Calculated properties

r2SCAN+rVV10 run on GaC₅NH₅I₃ in P-1 finished: ΔHf = -0.20 eV per atom
r²SCAN run on NiPd₂Te₂ in Ibam finished: modulus of rigidity = 27 GPa, Young's modulus E = 74 GPa
r²SCAN run on α-PbO2-type GeO₂ finished: incompressibility = 263 GPa; vs experimental value: bulk modulus 256 GPa (powder, diamond-anvil X-ray diffraction)
r²SCAN run on HfZr₂Fe₅Co in P-3m1 finished: largest site-resolved magnetic moment = 2.55 Bohr magnetons, saturation magnetization = 0.94 T, abs((N_↑ − N_↓)/(N_↑ + N_↓)) at EF = 11 %, lowest energy among non-FM spin configurations, referenced to FM = 42 meV per magnetic atom
r²SCAN run on Sc₂Zr₅N₈ in R-3m, (0001) surface plane finished: surface energy σ = 0.46 J/m^2
r²SCAN run on La(OH)2F in P21/m finished: net spin moment = 0.00 Bohr magnetons per atom
r2SCAN+U run on Ac₂CoHfO₆ in P2₁/c finished: incompressibility = 150 GPa
r²SCAN run on CeTaNb₂C₄ in R-3m finished: volume per atom = 12.3 Å3/atom
r²SCAN run on Ba₅SrPb₂Ti₃SnO₁₈ in Cm finished: theoretical density = 6.91 g/cm3, E_coh per atom = 5.60 eV per atom
r²SCAN run on HfTa2N5 in Cmcm finished: volume per atom = 13.3 Å3/atom
r²SCAN run on RhPtSb₂ in P-6m2 finished: modulus of rigidity = 45 GPa, Young's modulus E = 122 GPa
r²SCAN run on Mn₂CoSn₃ in Cmmm finished: incompressibility = 63 GPa